{"compound": "Al3Si", "space_group": "Pm-3m", "method": "vdW-DF2", "cell volume per atom [A^3/atom]": 16.9}
{"compound": "Ba4Zr3PbO12", "space_group": "Im-3m", "system": "-0.8% uniaxial strain along [111]", "method": "r2SCAN+rVV10", "cell volume per atom [A^3/atom]": 14.9}
{"compound": "SiO2", "space_group": "C2", "system": "+0.75% uniaxial deformation along [100]", "observed": "unstrained SiO2 (P3121): volume 12.58 Å³/atom (diffraction)", "method": "r2SCAN", "cell volume per atom [A^3/atom]": 17.1}
{"compound": "GaAlIn2N3As", "space_group": "Pm", "method": "PET-OMAD-S (machine-learned potential)", "cell volume per atom [A^3/atom]": 15.5}
{"compound": "Al2Ti", "space_group": "P2_1/m", "observed": "Al2Ti (Cmmm): volume 16.09 Å³/atom (diffraction)", "method": "PBEsol", "remark": "doubtful: it relaxed to a cell whose proportions differ from the given one's by over 8%", "cell volume per atom [A^3/atom]": 15.8}
{"compound": "MgAg4Sn", "space_group": "F-43m", "method": "HISS+SOC", "cell volume per atom [A^3/atom]": 19.8}
{"compound": "Al2Ga3AsN2P2", "space_group": "Cm", "method": "HSE06", "cell volume per atom [A^3/atom]": 16.4}
{"compound": "GeSi3C6", "space_group": "Cm", "system": "P = 10 GPa", "method": "r2SCAN", "cell volume per atom [A^3/atom]": 9.4}
{"compound": "MgK2SiS4", "space_group": "I-42m", "method": "PBEsol", "cell volume per atom [A^3/atom]": 22.8}
{"compound": "YCu6Sb", "space_group": "P4/mmm", "method": "optPBE-vdW", "cell volume per atom [A^3/atom]": 16.1}
{"compound": "Al2GaInN3Sb", "space_group": "Pm", "method": "r2SCAN", "cell volume per atom [A^3/atom]": 16.9}
{"compound": "GaCl2Br", "space_group": "C2/m", "system": "P = 1.5 GPa", "method": "r2SCAN+D3(BJ)", "cell volume per atom [A^3/atom]": 27.2}
{"compound": "Sn2Zn2LaBa", "space_group": "P-3m1", "method": "r2SCAN", "cell volume per atom [A^3/atom]": 29.0}
{"compound": "weberite Sr2Sb2O7", "method": "TM", "cell volume per atom [A^3/atom]": 13.7}
{"compound": "Hf2Ti2O", "space_group": "P-3m1", "method": "LDA", "cell volume per atom [A^3/atom]": 15.6}
{"compound": "AlPd2Nb", "space_group": "P4/mmm", "method": "LDA", "cell volume per atom [A^3/atom]": 14.5}